DFT results

According to DFT-HSE06, chalcopyrite zinc germanium arsenide (I4̄2d) has a theoretical direct gap Eg^dir of 0.98 eV, a theoretical fundamental gap including spin–orbit effects of 0.90 eV, a density of 5.25 g/cc and an E_compound − E_competing phases of -55 meV/atom. Experiment gives it a band gap of 1.15 eV (chalcopyrite, at Γ), a band gap of 1.15 eV (chalcopyrite, 300 K) and a density of 5.32 g/cm³ (chalcopyrite).
At the DFT-r2SCAN level, AcSc11Al12N24 (Pm) shows a bulk modulus B0 of 165 GPa.
According to DFT-r2SCAN, the Zr-Bi compound Zr₅Bi (P6̄2m) (remark: the magnetic order is undecided) has a total magnetic moment per atom of 0.02 μ_B/atom.
At the DFT-r2SCAN level, Br1 Cr1 S4 Sb2 (C2/m) shows a bulk modulus B0 of 29 GPa.
According to DFT-r2SCAN, ZnRuO₄ (zinc ruthenium oxide) (I4̄) has a mean atomic volume of 19.1 A^3/atom.
At the DFT-r2SCAN level, ScInTe3 (R3m) shows a bulk modulus B0 of 22 GPa.
According to DFT-r2SCAN, 2H-LiTaS₂ has a density of 6.66 g/cc and an E_compound − E_competing phases of -49 meV/atom.
According to DFT-r2SCAN, AgCuInGaTe4 (I-4) has a theoretical direct gap Eg^dir of 0.54 eV.
According to r2SCAN+rVV10, Cd₂ZnS₃ (cadmium zinc sulfide) (Cmc2₁) has a density of 4.66 g/cc, an E_compound − E_competing phases of 3 meV/atom and a cohesive energy (E_coh) of 3.09 eV/atom.
According to DFT-r2SCAN, Cr₉CoB₆ (chromium cobalt boride) (I4/m) has a shear modulus G of 193 GPa and a Young's modulus of elasticity of 441 GPa.
At the the study of a defect in DD-RSH-CAM (with r2SCAN's lattice and size correction) level, Beᵢ in orthorhombic silver indium sulfide shows a DD-RSH-CAM donor transition level below the conduction band minimum of 0.29 eV and a DD-RSH-CAM energy separation between the deepest defect level and the nearer of the VBM and CBM of 0.29 eV.
At the DFT-r2SCAN level, IrAg3 (Cmmm) shows an elongation of the Wulff polyhedron of 1.228, a flatness of the equilibrium crystal shape of 1, a Wulff area ratio A_{hkl}/A_total for the dominant form of 43 %, a weighted surface energy of the Wulff shape of 1.15 J m-2, an energy of formation of a 5 nm nanocrystal of 0.321 eV/atom and a Wulff crystal sphericity of 0.92.
At the DFT-r2SCAN level, the Y-Ni-Zn compound Y₄Ni₃Zn (Pm) shows a heat of formation of -0.36 eV/atom.
At the DFT-HSE06 level, aluminum selenide (Cc) shows a theoretical E_gap of 3.04 eV. Measurements on it find a band gap of 3.1 eV.
According to RPBE, a (111̄)-oriented surface of Pd₁₆B₃ (palladium boride) (C2/c) has a surface energy γ of 1.26 J m-2.
According to r2SCANh, Sr4HfSn5O16 (Cm) has a theoretical direct gap Eg^dir of 3.69 eV, a theoretical fundamental gap including spin–orbit effects of 3.59 eV, a density of 5.71 g/cc and an E_compound − E_competing phases of 156 meV/atom.
According to DFT-r2SCAN, B1 O9 Sm3 W1 (P6₃) has a shear modulus G of 64 GPa and a Young's modulus of elasticity of 165 GPa.
According to r2SCAN, against HSE06's band edges, Bi on Sn's site in Cd2SnSiP4 (I-4) has a donor level below the CBM of 1.08 eV, an acceptor transition level relative to the valence band maximum of 1.39 eV, a deepest defect level measured from the nearest band edge of 0.88 eV, a defect emission peak energy of 0.90 eV and a defect capture barrier Eb (classical) of 1.12 eV.
According to r2SCAN+rVV10, ordered Ge₀.₅Si₀.₅S₂ (I4̄) has an energy of the self-trapped hole level above the valence band maximum of 0.48 eV and a hole self-trapping energy of 0.03 eV.
According to r2SCAN with independent particles and HSE06's gap, where absorption reaches 1 per μm, magnesium niobate (Pbcn) (gap: HSE06, wavelength: 589, thickness: 500) has a photon energy at which the absorption coefficient reaches 1 μm⁻¹ of 5.36 eV.
At the r2SCAN+rVV10 level, the Ba-Cd-Ga compound Ba₃CdGa (Cmcm) (remark: the magnetic order is undecided) shows a largest local moment of 0.07 μB, a saturation magnetization of 0.01 T and a magnitude of the spin polarization at the Fermi level of 9 %.
According to DFT-HSE06, hexagonal GST has a theoretical direct gap Eg^dir of 0.56 eV and a theoretical fundamental gap including spin–orbit effects of 0.22 eV. When it is measured, the optical gap is 0.5 eV (hexagonal).
According to r2SCAN+rVV10, L12 YIn₃ has a shear modulus G of 30 GPa and a Young's modulus of elasticity of 78 GPa.
According to DFT-r2SCAN, BaSrCuSi (barium strontium copper silicide) (R3m) has a theoretical E_gap of 0.00 eV.